Computed values

formula; space group; method; remark; formation energy [eV/atom]; experimental value
YZrSb; P4/nmm, #129; r2SCAN+rVV10; doubtful: it includes the strain energy of another functional's geometry; -0.98; -
K2Te5; C2/m; r2SCAN meta-GGA; -; -0.63; -
ordered CuInS0.5Te1.5; C2, #5; PET-MAD-S 1.6 (machine-learned potential); -; -0.42; -
NaScIn2Cl6; R3, #146; r2SCAN+SOC; -; -1.80; -
SrPt6B2; P6/mmm, #191; mBEEF; doubtful: it includes the strain energy of another functional's geometry; -0.61; -
Nb3Pd; Pm-3n, #223; optPBE-vdW; -; -0.15; -
SrAgSn; Imm2; HSE06 hybrid DFT; doubtful: it includes the strain energy of another functional's geometry; -0.56; -
Mg2OsRuO8; P2, #3; r2SCAN meta-GGA; -; -1.69; -
ordered HgSe0.4Te0.6; I-4m2, #119; r2SCAN+D4; doubtful: it includes the strain energy of another functional's geometry; -0.18; -
ordered Mg0.25Hg0.75S; P-43m, #215; DFT (PBEsol); -; -0.50; -
ZrRuFeSi; F-43m; DFT (PBEsol); -; -0.62; -
BaNiZnF6; P312, #149; HSE06 hybrid DFT; -; -3.02; -
Ta3W5; Pmm2, #25; DFT (PBEsol); -; 0.04; -
Ba2CoAuN; P4/mmm, #123; DFT-LDA; -; -0.75; -
Y4CuIr3; Im-3m; optB88-vdW; doubtful: it includes the strain energy of another functional's geometry; -0.76; -
TiTaCuC; R3m, #160; DFT-LDA; doubtful: it includes the strain energy of another functional's geometry; -0.36; -
Sc3CoIrSn; I4/mmm, #139; DFT (PBEsol); -; -0.68; -
PtPdAgIn; Pmmm, #47; r2SCAN meta-GGA; -; -0.40; -
RbY2TlSe4; P-6m2, #187; DFT-LDA; doubtful: it includes the strain energy of another functional's geometry; -1.58; -
WCo2; Immm; rev-vdW-DF2; doubtful: it includes the strain energy of another functional's geometry; 0.02; -
xenotime-type LuPO4; -; DFT (PBEsol); -; -3.07; formation enthalpy -1956 kJ/mol (powder, 298.15 K, oxide-melt solution calorimetry)
PdIn6; P4/mmm, #123; r2SCAN meta-GGA; -; -0.16; -
Nb3P2; P4/mbm; AM05; doubtful: it includes the strain energy of another functional's geometry; -0.88; -
In7P5As2; R3m, #160; DFT-LDA; doubtful: it includes the strain energy of another functional's geometry; -0.20; -
Sc2CuGa; P4/mmm, #123; PET-OMAD-S (machine-learned potential); -; -0.47; -
Ta3MoAs4; C2, #5; HSE06 hybrid DFT; -; -0.59; -
MgHfIrIn; F-43m, #216; MS0; -; -0.41; -
MgZrPdCu; F-43m, #216; r2SCAN meta-GGA; -; -0.43; -
NaLi2Tl2Br5; Cm, #8; HSE06 hybrid DFT; -; -1.40; -
TaNbCo3Cu; R3m, #160; DFT (PBEsol); -; -0.12; -
ordered Zr0.5Ti0.5MoSi2; Pm, #6; TM; doubtful: it includes the strain energy of another functional's geometry; -0.66; -
Mg2ZrGeN4; Pmn21, #31; PET-OMat-S (machine-learned potential); -; -0.95; -